AlN (Fm-3m): calculated and measured properties

Lattice constant a: lab: 4.045 Å (rock-salt (B1), X-ray powder diffraction); 4.043 Å (rock salt (B1)); 4.04 Å (rocksalt) | calculated: GGA-PBE 4.069 Å; GGA-PBEsol 4.045 Å; HSE06 hybrid DFT 4.031 Å; r2SCAN meta-GGA 4.034 Å
Bulk modulus: lab: 221 GPa (rock-salt, high-pressure phase, zero-pressure value, energy-dispersive XRD); 295 GPa (powder, diamond anvil cell equation of state); 304 GPa (shock compression equation of state) | calculated: optB86b-vdW 260.7 GPa; r2SCAN meta-GGA 277.1 GPa; RPBE 242.7 GPa; r2SCAN+SOC 278.6 GPa; SevenNet-0 (machine-learned potential) 270.7 GPa; GGA-PBE 251.9 GPa; vdW-DF2 209.5 GPa; DFT-LDA 267.5 GPa; PBE+rVV10L 254.9 GPa; GGA-PBEsol 263.4 GPa; AFQMC 275.8 GPa; MACE-MPA-0 (machine-learned potential) 248.8 GPa; rSCAN 279.8 GPa; HSE06 hybrid DFT 280.7 GPa